{"compound": "hexagonal Fe3Sn", "system": "applied [11-20]–[0001] shear of +3.6%", "method": "DFT-LDA", "magnetic moment per atom [μB/atom]": 1.8, "experiment": "unstrained Fe3Sn (P63/mmc): saturation moment per atom = 1.7 μB (single crystal, 2 K, SQUID magnetometry)"}
{"compound": "NaFeO6Cl", "space_group": "P312, trigonal", "method": "LDA+U", "calculated bandgap energy [eV]": 1.3}
{"compound": "Sr2Sb2O2S3", "space_group": "C2/m", "method": "r2SCAN meta-GGA", "remark": "without LO-TO splitting", "ω_max(Γ) [cm⁻¹]": 647}
{"compound": "MgAgZn", "space_group": "Imma, orthorhombic", "method": "MACE-MPA-0 (machine-learned potential)", "Voigt–Reuss–Hill shear modulus [GPa]": 31.57, "polycrystalline Young's modulus (Hill) [GPa]": 81.96, "polycrystalline Poisson's ratio ν (Hill average)": 0.298, "longitudinal wave speed cL in a polycrystal [km s⁻¹]": 4.255, "shear sound speed (polycrystalline) [km s⁻¹]": 2.283, "Debye temperature ΘD from the average sound velocity [K]": 289.3}